HfSeHI [Cm] was studied in HSE06+D3, where its cell parameter a equals 3.634 Å, its unit-cell parameter c equals 21.35 Å, its volumetric mass density equals 7.863 g cm⁻³, its average nearest-neighbor distance equals 2.436 Å and its mean separation ⟨d⟩ between selenium and its 6 closest neighbors equals 2.716 Å.
Within HLE17, CuSiO3 [R-3] is found to have an electronic DOS in a window of about ±0.2 eV centered on the Fermi energy of 0.545 states/eV per atom, a spin polarisation of the electronic states near the Fermi level of -100 % and a largest single-site spin moment (m_max) of 0.562 Bohr magnetons.
WMoSn [I4/mmm] ((001) plane strained biaxially by +1%) was studied in HSE06, where its theoretical bandgap energy equals 0.00 eV.
Within PET-OMat-S (machine-learned potential), RbKCa2Sb2 [P4mm] is found to have an elastic modulus C44 of 6.28 GPa, a Poisson's ratio (Voigt–Reuss–Hill average) of 0.283, a longitudinal sound speed in the polycrystalline material of 3.163 km s⁻¹, a S-wave velocity of the polycrystalline material of 1.740 km s⁻¹ and a Debye temperature from elastic constants of 167.9 K.
BaSr₂Y₄O₉ [R3] was studied in rSCAN (remark: doubtful: it includes the strain energy of another functional's geometry), where its heat of formation equals -3.54 eV per atom.
Ta₄SiC [P2/m] was studied in r2SCAN+SOC, where its mean atomic volume equals 15.8 A^3/atom.
Within r2SCAN, Cs2LiAgThO4 [Cm] (on the lattice of Rb2LiAgThO4) (remark: without LO-TO splitting) is found to have an ω_max(Γ) of 620 1/cm.
tantalum tetratelluride (TaTe₄) [P4/mcc] (under uniaxial strain of +1.6% in the [001] direction) was studied in r2SCAN (remark: without LO-TO splitting), where its ω_max(Γ) equals 176 1/cm.
InAlN₂ [P3m1] (under uniaxial strain of -0.8% in the [11̄00] direction) was studied in HSE06, where its theoretical bandgap energy equals 2.06 eV. Experiment gives Al0.5In0.5N (alloy, wurtzite, P63mc) an optical gap of 2.56 eV (film, sputtered on sapphire, degenerate n-type 10^20-10^21 cm-3, Burstein-Moss shifted).
Within CAM-B3LYP, Sc2Se2Te [Immm] (at 2 GPa) is found to have a theoretical bandgap energy of 3.81 eV.
Within r2SCAN, Pb₂MgSSe₂ [Imm2] is found to have a minimum optical phonon frequency ω_min at the Γ point (imaginary modes negative) of -32.75 1/cm.
MnPt₈ [I4/mmm] (+4.5% [100]/[001] shear strain) was studied in MACE-MPA-0 (machine-learned potential), where its minimum optical phonon frequency ω_min at the Γ point (imaginary modes negative) equals 78.09 1/cm.
Within WC, ErFe2Si2 [I4/mmm] (+1% biaxial strain in the (001) plane) (remark: doubtful) is found to have an electronic DOS in a window of about ±0.2 eV centered on the Fermi energy of 3.996 states/eV per atom.
BaAu₂O₄ [I4₁/a] (+2.4% uniaxial deformation along [001], cell otherwise fixed) was studied in BEEF-vdW, where its E_strain equals 5.167 meV atom⁻¹ and its tension-positive uniaxial stress equals 4.512 GPa.
Within HSE03, iron chromium sulfide (FeCr₂S₄) [C2/m] is found to have a mean atomic volume of 13.4 A^3/atom. Experiment gives FeCr2S4 (Fd-3m) a volume of 17.85 Å³/atom (diffraction).
Within PBEsol, gallium arsenide (GaAs) (remark: without LO-TO splitting) is found to have an ω_max(Γ) of 264 1/cm. In experiments on it, the highest zone-centre phonon is 269.1 cm⁻¹ (polycrystal, 295 K, micro-Raman).